DFT results

DFT-PBEsol predicts that Pb2Sb2O4BrCl [Amm2] has an E_f of -1.32 eV atom⁻¹.
mTASK gives MgCd2SSe2 [Immm] a computed E_g of 1.45 eV.
HSE12s+SOC predicts that AgIr7 [P4/mmm] has an atomic volume of 14.4 A^3/atom.
PET-OMat-S (machine-learned potential) gives hexagonal palladium silicide an atomic volume of 14.4 A^3/atom. In the lab, Pd2Si (P-62m) shows a volume of 13.94 Å³/atom (diffraction).
HISS gives TaAl2 [P4/nmm] a computed E_g of 0.00 eV.
TASK gives La3Tl3S3TeSe2 [Cm] a computed E_g of 2.96 eV.
hybrid DFT (HSE06) gives Nb7Au [P4/mmm] (under 4 GPa) a lowest q = 0 optical phonon frequency ν_opt (minus sign if imaginary) of 102.7 1/cm.
hybrid DFT (HSE06) predicts that Cs5K3S2Se2 [Cm] (-2.4% uniaxial strain along [100]) has a computed minimum direct energy gap of 2.886 eV.